DFT results

trigonal InSnSb in #156, -0.75% axial strain in the [0001] direction by rev-vdW-DF2 → density of states N(E) averaged over approximately E_F ± 0.2 eV 0.405 states/eV per atom, strain-induced change in total energy 0.083 meV atom⁻¹, tension-positive uniaxial stress -0.199 GPa
trigonal Nb3MoAl2C2 in #156 by DFT (PBEsol) → bulk modulus 187 GPa
VRh in Cmmm, +1.5% biaxial strain in the (100) plane by HISS (remark: without LO-TO splitting) → ω_max(Γ) 381 cm^-1
monoclinic MgSe2 in #12 by DFT (PBEsol) (remark: doubtful: it relaxed to a cell whose proportions differ from the given one's by over 8%) → cell volume per atom 24.5 Å^3/atom
tetragonal Cd4SSe2Te in #115 by PET-OMat-S (machine-learned potential) → cell volume per atom 30.4 Å^3/atom
Sc2ZrPdCu2Al3 in Amm2 by PET-OMat-S (machine-learned potential) → bulk modulus 104 GPa
orthorhombic GeTe in #62 by DFT-LDA → ΔH_f -0.06 eV atom⁻¹; vs experimental value: GeTe (R3m): formation enthalpy = -7.8 kcal/mol (298 K)
tetragonal CaCu2Si2N in #139 by MS2 (remark: doubtful: it includes the strain energy of another functional's geometry) → ΔH_f -0.39 eV atom⁻¹
WC-type HfS in P-6m2, +1.2% biaxial strain in the (11-20) plane by LDA (VWN) → density of states N(E) averaged over approximately E_F ± 0.2 eV 0.068 states/eV per atom
hexagonal AlNb2B6 in #191 by DFT-LDA → cell volume per atom 8.6 Å^3/atom
tetragonal WPt2 in #139, fixed TaPt2 cell by PET-MAD-S 1.6 (machine-learned potential) (remark: without LO-TO splitting) → ω_max(Γ) 180 cm^-1
tetragonal Mg2AuCu in #123 by r2SCAN meta-GGA → mass density 7.828 g/cm3, mean nearest-neighbour distance 2.774 Å, lattice parameter a 4.445 Å, lattice constant c 3.318 Å, average Cu-site bond length (8 nearest neighbors) 2.774 Å
trigonal Co2Cd2Ge in #164 by DFT (PBEsol) → c33 148.7 GPa, c44 60.67 GPa, Poisson's ratio (Voigt–Reuss–Hill average) 0.325, polycrystalline longitudinal sound velocity 4.598 km/s, aggregate shear-wave velocity V_S 2.341 km/s, Debye temperature Θ_D from the average sound velocity 313.5 K
tetragonal FeGe2 in #140, biaxial ε_∥ = +0.8%, (110) plane by DFT (PBEsol) → calculated bandgap 0.00 eV; vs experimental value: unstrained FeGe2 (I4/mcm): band gap = 0 eV (metallic, no gap)
orthorhombic Zn5S2Se3 in #44 by PET-MAD-S 1.6 (machine-learned potential) → cell volume per atom 21.4 Å^3/atom
orthorhombic Ge2N2O in #36 by r2SCAN meta-GGA → cell volume per atom 13.9 Å^3/atom; vs experimental value: volume = 13.68 Å³/atom (diffraction)
fct FePt by HSE12s → net spin moment 1.89 μB per atom; vs experimental value: net moment = 1.7 μB/atom
zinc-blende SnC in #216 by MS2 (remark: doubtful: it includes the strain energy of another functional's geometry) → ΔH_mix from the Fd-3m end members C and Sn 740.8 meV atom⁻¹
rhombohedral NaAg2GaCl6 in #146 by evGW0@r²SCAN → calculated E_g (direct) 4.684 eV
orthorhombic Sc2SnO5 in #36 by MACE-MPA-0 (machine-learned potential) (remark: without LO-TO splitting) → ω_max(Γ) 648 cm^-1
tetragonal W4AlC in #97 by MS-PBEl → cell volume per atom 13.4 Å^3/atom
tetragonal Mg2SSe in #115, +1.2% axial strain in the [001] direction by vdW-DF2 → cell volume per atom 26.3 Å^3/atom
trigonal InGaPAs in #156, biaxial ε_∥ = -0.8%, (10-10) plane by HSE06 hybrid DFT → calculated E_g (direct) 0.834 eV, strain-induced change in total energy 1.442 meV atom⁻¹, average in-plane stress (tensile positive) -1.196 GPa
GaB3P4 in Cm by r2SCAN meta-GGA → cell volume per atom 13.6 Å^3/atom